Computed values

According to PBEsol ΔSCF, scaled to measurement, cubic Ca3PI3 [I4132] has a predicted lowest Ce³⁺ 4f → 5d excitation energy of 2.73 eV. According to r2SCAN meta-GGA, orthorhombic MgAlH5 [C2221] has a formation enthalpy of -0.14 eV per atom. At the r2SCAN meta-GGA level, the (1 1 1) face of L21-Ni2TiAl (spin polarisation off) shows a surface energy γ of 2.32 J m-2. According to r²SCAN+rVV10, monoclinic Cu2HgSiTe2Se2 [C2] has an equilibrium morphology flatness of 1.252 and a Wulff-averaged surface energy of 0.49 J m-2. At the r2SCAN meta-GGA level, the (12-32) surface of rhombohedral LaAlO3 [R-3c] shows a surface energy γ of 1.57 J m-2. At the r2SCAN meta-GGA level, tetragonal Zr2As3Se [P4/nmm] shows a magnetic moment per atom of 0.00 μ_B/atom. According to r²SCAN, against HSE06's band edges, an iron-for-yttrium substitution (Fe_Y) in tetragonal Ba3Y2O6 [I4/mmm] has a depth of the donor charge transition level from the CBM of 2.39 eV, an acceptor CTL w.r.t. VBM of 3.16 eV, a deepest defect transition level, from the nearer of the VBM and CBM of 1.60 eV, a defect emission peak energy of 1.05 eV and a classical carrier capture barrier ΔEb of 0.21 eV. At the r²SCAN+rVV10 level, rhombohedral HoInTe2 [R-3m] shows a volumetric mass density of 6.72 g/cm^3 and an E_hull (compound itself excluded from the hull) of 20 meV atom⁻¹. According to r2SCAN meta-GGA, orthorhombic YCu4Ga [Cmmm] has a volumetric mass density of 7.63 g/cm^3, an E_hull (compound itself excluded from the hull) of -10 meV atom⁻¹, a cohesive energy of the solid of 4.08 eV per atom and a Fermi-level density of states of 0.43 per eV per atom. At the r2SCAN meta-GGA level, a beryllium interstitial defect (Be_i) in orthorhombic NiGe2 [Cmce] (remark: with one Ni atom pushed out of its site, with the framework broken) shows a binding energy of a single interstitial Be atom of -1.64 eV. According to r2SCAN meta-GGA, ZrAl3-type MnPd3 has a volumetric mass density of 10.44 g/cm^3, an E_hull (compound itself excluded from the hull) of -4 meV atom⁻¹, a cohesive energy of the solid of 4.24 eV per atom and a Fermi-level density of states of 0.77 per eV per atom. According to G0W0 with the Bethe-Salpeter equation (from r²SCAN), geikielite (MgTiO3) has a calculated Eg^opt (G0W0+BSE) of 4.85 eV, a G0W0-BSE energy of the first direct exciton of 4.86 eV and a calculated exciton binding energy included in the optical gap of 1.07 eV. In the lab, it shows a band gap of 3.7 eV (geikielite). According to r²SCAN+rVV10, the (1 0 2) face of tetragonal ordered CdSn0.5Si0.5P2 [I-4] has a surface energy γ of 0.91 J m-2. At the r²SCAN+U level, orthorhombic GdNi(SO4)(OH)3 [Pnma] shows a ΔG(*OH) of 1.93 eV, a η_OER of 1.04 V, a ΔG_O* − ΔG_OH* of 2.27 eV and an abs(ΔG_O* − ΔG_OH* − 1.6 eV) of 0.67 eV. According to r2SCAN meta-GGA, a fluorine interstitial defect (F_i) in cubic Mg2Ge (remark: may include the filling of a band) has a binding energy of a single interstitial F atom of 3.40 eV. According to r2SCAN meta-GGA, tetragonal NaInTe2 [I4/mcm] has a formation enthalpy of -0.75 eV per atom.